matlockite-type BaFCl [P4/nmm], at 4.5 GPa; PBE; volume: 22 Å³/atom [experimental value: BaFCl (P4/nmm) at ambient pressure: volume = 23.25 Å³/atom (diffraction)]
Fe3RhN [Pm-3m], -1.6% biaxial strain in the (111) plane; r²SCAN (remark: doubtful); volume: 11 Å³/atom
W2SiN [P4/mmm]; PBE; volume: 13 Å³/atom
InGaSe2 [P4/mmm], +4.5% isotropic strain within the (001) plane; PBEsol; volume: 24 Å³/atom
HfSnS4 [Cmmm], at 1.5 GPa; PBE; volume: 23 Å³/atom
NaBH4 [P4_2/nmc], starting from the P42/nmc structure; PBE; volume: 9 Å³/atom
In2O [Pn-3m]; PET-OMAD-S (machine-learned potential); volume: 21 Å³/atom
Al2NP [P3m1], -1.2% isotropic strain within the (10-10) plane; PBEsol; volume: 15 Å³/atom
AlCu [R-3m]; PBEsol; volume: 13 Å³/atom [experimental value: AlCu (C2/m): volume = 14.03 Å³/atom (diffraction)]
rock-salt CdTe [Fm-3m]; LDA; volume: 27 Å³/atom [experimental value: CdTe (F-43m): volume = 34.01 Å³/atom (diffraction)]
Al3P2As [Pmn2_1]; PBE; volume: 22 Å³/atom
La2Si2O7 [P2_1/m]; MACE-MPA-0+D3(BJ) (machine-learned potential); volume: 15 Å³/atom [experimental value: La2Si2O7 (P-1): volume = 13.17 Å³/atom (diffraction)]
MnNiF4 [Cmmm]; MACE-MPA-0 (machine-learned potential); volume: 13 Å³/atom
Ga2AlNSb2 [I-4m2]; PBE; volume: 23 Å³/atom
stishovite (SiO2) [P42/mnm], -1.2% uniaxial strain along [110]; BKS (force field); volume: 8 Å³/atom [experimental value: unstrained SiO2 (P42/mnm): volume = 7.77 Å³/atom (300 K, diffraction)]
GdGa2AlO6 [Cm]; PBEsol; volume: 12 Å³/atom
Zn3SSeTe [Cm], -0.8% uniaxial strain along [010]; MACE-MPA-0 (machine-learned potential); volume: 24 Å³/atom
vaterite CaCO3 (Ama2 model); MACE-MPA-0 (machine-learned potential); volume: 13 Å³/atom [experimental value: volume = 12.22 Å³/atom (diffraction)]
PbSi3C2Ge2 [P3m1]; PBEsol; volume: 18 Å³/atom
Hf3SiO8 [Cmmm]; PBE; volume: 11 Å³/atom
AuSb2 [Fm-3m]; PBEsol; volume: 26 Å³/atom [experimental value: volume = 24.57 Å³/atom (diffraction)]
NbAs2 [C2/m], started as C2/m; BLYP; volume: 20 Å³/atom [experimental value: volume = 18.01 Å³/atom (295 K, diffraction)]
Sr2TiRuO6 [I4/m], -1% isotropic strain within the (110) plane; SevenNet-0 (machine-learned potential); volume: 12 Å³/atom
Pt2Al3 [P-3m1], -2.4% isotropic strain within the (0001) plane; PBEsol; volume: 15 Å³/atom
CsGeFI2 [Pm]; PBEsol; volume: 37 Å³/atom
Ba2RuNbO6 [P4/mmm], P = 7.5 GPa; PBEsol; volume: 13 Å³/atom
As8Te9 [R-3m]; PBE+D3(BJ); volume: 26 Å³/atom
GaAl4As4Sb [R3m], -1.6% isotropic strain within the (0001) plane; PBE; volume: 24 Å³/atom
Ni4GeSi3 [Pm]; PBEsol; volume: 12 Å³/atom
Lu2Si2O7 [C2/m]; MACE-MPA-0 (machine-learned potential); volume: 13 Å³/atom [experimental value: volume = 12.51 Å³/atom (293 K, diffraction)]
Ba2TiMoO6 [Fm-3m]; PBEsol; volume: 13 Å³/atom
SnSi2O6 [C222], +1% uniaxial strain parallel to [010]; rigid-ion Morse (force field); volume: 17 Å³/atom